Simulation summary

Ga₂Al₂As₃Sb (space group R3m) was studied in PET-MAD-S 1.6 (machine-learned potential), where its K_0 equals 61 GPa.
Within PET-OMAD-S (machine-learned potential), WTi₂Si₂C₅ (space group R3m) (under 5 GPa) is found to have a volume of 11.6 Å³/atom.
Within WC, W2Zr3N5 (space group P-6m2) is found to have an electronic DOS in a window of about ±0.2 eV centered on the Fermi energy of 0.260 states/eV per atom.
Within DFT-r2SCAN, Ba₂ZnBi₂ (space group Ibam) (uniaxially strained by +2.4% along [010]) is found to have an energy relative to the unstrained structure of 3.562 meV atom⁻¹ and a uniaxial tensile stress (negative in compression) of 1.287 GPa.
Within r2SCAN+D3(BJ), Ti4Mo3 (space group Cm) (at 10 GPa) is found to have an electronic DOS in a window of about ±0.2 eV centered on the Fermi energy of 1.049 states/eV per atom.
Within PET-MAD-S 1.6 (machine-learned potential), Ag₂GeS₃ (space group Cmc2₁) (uniaxially strained by -2.4% along [010]) is found to have a volume of 22.3 Å³/atom. In the lab, unstrained Ag2GeS3 (Cmc21) shows a volume of 22.06 Å³/atom (diffraction).
Within DFT-r2SCAN, Si2GeSn (space group Pmm2) (+3% biaxial strain in the (001) plane) is found to have a lowest zone-center optical phonon frequency (negative if imaginary) of 87.80 cm⁻¹.
Within HSE06+D3(BJ), C₁₆H₁₀HgN₄O₂ (space group P1̄) (under 1.5 GPa) is found to have a calculated bandgap of 2.49 eV.